Calculated properties

compound, symmetry, case, method, volume [Å³/atom], measured
Ti3RuCoCu, I4/mmm, under biaxial strain of +0.75% in the (001) plane, GGA-PBEsol, 13.7, -
C6H10Cl4N4Pt, P-1, at 1 gigapascals, rVV10, 11.7, "C6H10Cl4N4Pt (P-1) at ambient pressure: volume 12.77 Å³/atom (293 K, diffraction)"
CaTiF6, R-3, -, GGA-PBEsol, 17.1, CaTiF6 (R-3m): volume 16.99 Å³/atom (diffraction)
PbO, Pmn2_1, -, r2SCAN+rVV10, 18.7, "PbO (P4/nmm): volume 19.88 Å³/atom (300 K, diffraction)"
Ta2Co3NiSi4, C222, -, SevenNet-l3i5 (machine-learned potential), 12.8, -
AgSbTe, Pnma, -, SevenNet-l3i5 (machine-learned potential), 33.3, -
CuHg2GaS4, I-42m, -, PET-MAD-S 1.6 (machine-learned potential), 22.1, -
CAl4Cl6O, R3m, -, HSE06+D3(BJ), 25.6, -
BeZn2Se2Te, P3m1, -, r²SCAN, 22.7, -
ZrCuGe, I4/mmm, -, OFR2, 16.1, -
Ir3RuTe8, R-3, -, SevenNet-0 (machine-learned potential), 23.1, -
C18H4Br4N4S4, P-1, -, r2SCAN+D3(BJ), 14.4, -